Simulation summary

Within DFT-r2SCAN, a (112̄0)-oriented Rh₂Co₃Ni surface [P3m1, #156] (6.4 Å thick film) is found to have a work function of 4.44 eV.

The (110) surface of Pd7Al3 [C2/m] (15.4 Å film) was studied in DFT-PBEsol, where its electronic DOS in a window of about ±0.2 eV centered on the Fermi energy equals 0.353 states/eV per atom.

Within DFT-r2SCAN, the Ti_Nb defect (next to 8 Nb) in Nb₃Ru [Fm3̄m, #225] (1 of 24 replaced) is found to have an electronic DOS in a window of about ±0.4 eV centered on the Fermi energy of 0.634 states/eV per atom.

Within mBEEF, a (110)-oriented NbRu₂Fe surface [P4/mmm, #123] (4.4 Å thick film) (remark: doubtful: it includes the strain energy of another functional's geometry) is found to have an E_surf of 2.21 J m-2.

Within DFT-r2SCAN, the Fe_Ni defect (site 2 of 2) in Ni₃V₂O₈ [Cmce, #64] (1 of 6 replaced) is found to have an a-axis length of 5.880 Å, a lattice parameter b of 11.43 Å, a c lattice constant of 8.221 Å, an average distance from the dopant site to its 6 nearest neighbors of 2.063 Å and a relative change in mean atomic volume of 0.855 %.

The Zr_Ti defect (15-fold site) in Ti₃PtO [I4/mcm, #140] (x_Zr = 16.7%) was studied in DFT (LDA), where its electronic DOS in a window of about ±0.4 eV centered on the Fermi energy equals 0.987 states/eV per atom.

Within DFT-PBEsol, B1 PbSe is found to have a bulk modulus B of 54 GPa. In the lab, PbSe (Fm-3m) shows a bulk modulus of 47.9 GPa (rock salt, 298 K, high-pressure neutron powder diffraction).

Within DFT-r2SCAN, a (010)-oriented YZr₅N₆ surface [C2/m, #12] (9.7 Å thick film) is found to have an avg. NN distance rNN of 2.219 Å, a slab thickness d between the centres of the outermost atoms of 8.065 Å and a shortest interatomic contact of 2.139 Å.

Within PET-OMat-S (machine-learned potential), HfCuGa [P6̄2m, #189] is found to have a formation energy of -0.37 eV/atom.

NiCu2Sn4 [C2/m] was studied in BEEF-vdW, where its electronic DOS in a window of about ±0.2 eV centered on the Fermi energy equals 0.351 states/eV per atom.

In₃Ga₂P₃Sb₂ [Cm, #8] was studied in DFT-HSE06, where its shortest interatomic contact equals 2.391 Å.

Au₂Cu [Pnma, #62] was studied in DFT-r2SCAN, where its electronic DOS in a window of about ±0.4 eV centered on the Fermi energy equals 0.287 states/eV per atom.

Within DFT-r2SCAN, the neutral v_Te defect (site 4 of 8) in Hg₅Zn₃Te₈ [P1, #1] (32-atom host supercell) is found to have a mean radial shift ⟨Δr⟩ of the defect's first neighbours (negative if inward) of -0.295 Å and a maximum host-atom displacement of 2.463 Å.

Within DFT-PBEsol, the neutral v_Ca defect (next to 7 Cu) in Ca₄Cu₃Al [Pmm2, #25] (32-atom supercell, elemental reference states) is found to have a formation energy of 2.05 eV.

The neutral Na_Mo defect in NaMoCl₆ [R3̄, #148] (32-atom supercell, elemental reference states) was studied in PET-OMat-S (machine-learned potential), where its formation energy equals 3.73 eV.

A two-dimensional structure of Zr₃TaSe₇Te [Cm, #8] (number of layers: 2) was studied in r²SCAN+D3(BJ), where its theoretical electronic band gap equals 0.00 eV.

a (001)-oriented Tl₂HgBr₄ surface [C2/m, #12] (7.4 Å thick film) was studied in DFT-r2SCAN, where its E_surf equals 0.07 J m-2.

The (010) surface of Sc6GeTe5 [C2/m] (6.1 Å film) was studied in DFT-HSE06, where its work function equals 3.18 eV.

Within SevenNet-l3i5 (machine-learned potential), wolframite-type MgMoO₄ [P2/c, #13] is found to have a V/N of 11.4 Å3/atom. As measured, MgMoO4 (C2/m) has a volume of 13.23 Å³/atom (293 K, diffraction).

Within DFT-HSE06, Pd₂AgAuZn [Cmcm, #63] is found to have an aggregate shear-wave velocity VS of 1.907 km/s and a ΘD (elastic) of 255.0 K.

CaPdZn₂Ge [C2, #5] was studied in DFT-r2SCAN, where its a-axis length equals 5.980 Å, its lattice parameter b equals 10.41 Å and its c lattice constant equals 4.195 Å.

Within DFT-PBEsol, a (112̄0)-oriented TiTaC surface [P3m1, #156] (7.6 Å thick film) is found to have a work function of 3.44 eV.

Within DFT-r2SCAN, WRu₂Ni₂ [Fmm2, #42] is found to have a bulk modulus B of 279 GPa.

The (100) surface of Sr2Pd2Ga [C2/c] (9.8 Å film) was studied in DFT-PBEsol, where its electronic DOS in a window of about ±0.2 eV centered on the Fermi energy equals 0.514 states/eV per atom.

Within BEEF-vdW, Pt9Pd2Zn [P4/mmm] is found to have an electronic DOS in a window of about ±0.4 eV centered on the Fermi energy of 1.218 states/eV per atom.

The S_N defect (site 2 of 2) in Ti₄AlN₃ MAX phase (x_S = 4.17%) was studied in DFT-HSE06 (remark: doubtful), where its M_tot per cell equals 0.500 μ_B and its largest on-site spin moment equals 0.101 μ_B.

Within PBEsol+D3, a (112̄0)-oriented RbMgSbBr₆ surface [P312, #149] (7.1 Å thick film) is found to have an electron affinity of 3.70 eV.

BiNiF₆ [R3̄, #148] was studied in DFT-PBEsol, where its electronic DOS in a window of about ±0.4 eV centered on the Fermi energy equals 0.344 states/eV per atom and its largest on-site spin moment equals 0.888 μ_B.

a (100)-oriented MgCd₄S₅ surface [I4̄m2, #119] (8.2 Å thick film) was studied in N12-SX, where its theoretical electronic band gap equals 2.97 eV.

VPd6Cu5 [C2/m] was studied in DFT-PBEsol, where its electronic DOS in a window of about ±0.4 eV centered on the Fermi energy equals 0.649 states/eV per atom.

The Mn_V defect in CsV₂S₂O [P4/mmm, #123] (1 of 8 replaced) was studied in DFT-r2SCAN, where its substitution energy E_sub equals 0.84 eV.

V3PO7 [R3m] was studied in DFT-r2SCAN (remark: doubtful), where its directional harmonic mean hole mass ⟨1/mh*⟩⁻¹ equals 4.091 mₑ.